{"compound": "TaWSe₃Te", "space_group": "P3m1", "method": "HSE06+D3(BJ)", "cell volume per atom [Å³/atom]": 20.7}
{"compound": "ordered Ta₀.₇₅Nb₀.₂₅CoSi", "space_group": "P4̄3m", "method": "GGA-PBEsol", "longitudinal acoustic velocity (polycrystalline average) [km s⁻¹]": 6.309, "polycrystalline transverse sound velocity [km s⁻¹]": 3.552, "elastic Debye temperature θD [K]": 483.1}
{"compound": "zinc(II) selenide", "space_group": "R3m", "experimental value": "ZnSe (F-43m): refractive index 2.62; ZnSe (cubic, F-43m): electronic permittivity 5.9", "method": "r2SCAN meta-GGA", "lowest optical-branch frequency at the BZ center (negative for an imaginary mode) [cm⁻¹]": 50.46, "average high-frequency dielectric constant": 6.332, "mean long-wavelength refractive index": 2.516}
{"compound": "Sr-Ni-Zn compound SrNi₂Zn₃", "space_group": "P6/mmm", "method": "DFT-LDA", "theoretical band gap [eV]": 0.00}
{"compound": "ordered Sn₀.₅Ge₀.₂₅Si₀.₂₅", "space_group": "C2", "system": "+2.4% uniaxial strain along [100], other dimensions held", "method": "v2-sregTM", "average DOS within approximately ±0.2 eV of the Fermi level [states/eV per atom]": 0.014}
{"compound": "HgPb₃Sn₂Te₆ (mercury lead tin telluride)", "space_group": "C2/m", "method": "SCAN+rVV10", "average DOS within approximately ±0.4 eV of the Fermi level [states/eV per atom]": 0.283}
{"compound": "chalcostibite CuSbS2", "space_group": "Pnma", "system": "+3% uniaxial strain along [100]", "experimental value": "CuSbS2 (orthorhombic chalcostibite, Pnma): a = 6.021, b = 3.802, c = 14.501 Å (powder XRD, on the paper's own axes); unstrained CuSbS2 (chalcostibite, Pnma): density 4.95 g/cm³", "method": "r2SCAN meta-GGA", "lattice constant a [angstrom]": 6.265, "lattice constant b [angstrom]": 3.776, "c-axis lattice parameter [angstrom]": 14.45, "volumetric mass density [g/cc]": 4.846, "mean NN distance [angstrom]": 2.338, "shortest Cu nearest-neighbour distance [angstrom]": 2.293}
{"compound": "Zr-Cr-Ir compound Zr₂Cr₃Ir", "space_group": "R3̄m", "method": "r2SCAN meta-GGA", "lowest optical-branch frequency at the BZ center (negative for an imaginary mode) [cm⁻¹]": 126.3}
{"compound": "Mg-Cu-Ga compound Mg₄CuGa", "space_group": "I422", "method": "GGA-PBEsol", "average DOS within approximately ±0.2 eV of the Fermi level [states/eV per atom]": 0.383}
{"compound": "Au₄ZnGe₂ (gold zinc germanide)", "space_group": "P4/mmm", "method": "GGA-PBEsol", "bulk elastic modulus [GPa]": 113}
{"compound": "HfNb₃C₄ (hafnium niobium carbide)", "space_group": "Pm3̄m", "method": "PET-OMat-S (machine-learned potential)", "cell volume per atom [Å³/atom]": 11.7}
{"compound": "Ta-Mo compound Ta₃Mo₅", "space_group": "Fmmm", "system": "on the lattice of W3Mo5", "method": "r2SCAN meta-GGA", "room-temperature resistivity [μΩ·cm]": 4.7}